DFT results

Crystal & Symmetry & System & Method & Remark & Result & experimental value \\
\hline
tetragonal MgZnSe$_2$ & P$\bar{4}$m2, No. 115 & (100) plane strained biaxially by +1% & DFT (PBE) & - & cell volume per atom 25.5 A^3/atom & - \\
hexagonal InGa$_2$As$_3$ & P6$_3$mc, No. 186 & - & DFT (PBE) & - & compression modulus 55 GPa & - \\
GeSi3O8 & C2 & - & DFT (PBE) & - & cell volume per atom 15.4 A^3/atom & - \\
rhombohedral AgRuOS & R3m, No. 160 & - & DFT (PBE) & - & cell volume per atom 14.6 A^3/atom & - \\
cubic barium titanate & Pm$\bar{3}$m, No. 221 & at a pressure of 4 GPa & MACE-MPA-0 (machine-learned potential) & - & lowest zone-center optical phonon frequency (negative if imaginary) -192.2 cm⁻¹ & - \\
Mg4Zn3O7 & R-3m & - & rigid-ion Morse (force field) & - & Hill shear modulus 105.7 GPa; Young's modulus E in the Hill approximation 264.6 GPa; second-order elastic constant C$_{11}$ 321.4 GPa; second-order elastic constant C$_{12}$ 108.1 GPa; second-order elastic constant C$_{13}$ 102.0 GPa; second-order elastic constant C$_{33}$ 327.8 GPa & - \\
BaCaTi2O6 & Imm2 & -1% biaxial strain in the (001) plane & DFT (PBEsol) & - & computed lowest direct band-gap energy E$_{dir}$ 2.314 eV & - \\
pre-perovskite PbTiO3 & I4/m & +1.5% biaxial strain in the (001) plane & DFT (PBEsol) & - & a 12.57 Å; unit-cell parameter c 3.749 Å; ρ 6.801 g/cm3; avg. NN distance r$_{NN}$ 1.917 Å; minimum distance from Ti to its nearest neighbors 1.776 Å; largest Ti–ligand distance in the first coordination shell 1.942 Å & unstrained PbTiO3 (P4mm): density 7.96 g/cm³; unstrained PbTiO3 (I4/m): a = 12.385, c = 3.82 Å (293 K, diffraction) \\
orthorhombic BaCaCr$_4$O$_8$ & Cmc2$_1$, No. 36 & - & DFT (r2SCAN) & - & magnetic moment per atom 0.00 μB per atom & - \\
tetragonal Si$_2$GeSn & P$\bar{4}$m2, No. 115 & (110) plane strained biaxially by +0.5% & DFT (r2SCAN) & without LO-TO splitting & highest Γ-point phonon frequency 379 cm⁻¹ & - \\
Pb2ZrHfO6 & P4mm & - & DFT (r2SCAN) & doubtful: it includes the strain energy of another functional's geometry & formation energy per atom -2.80 eV atom⁻¹ & - \\
HfNF & F-43m & - & DFT (PBE) & - & average high-frequency dielectric constant 5.890; zero-frequency electronic refractive index (directional average) 2.427; birefringence Δn (n$_e$ − n$_o$) 0.000 & - \\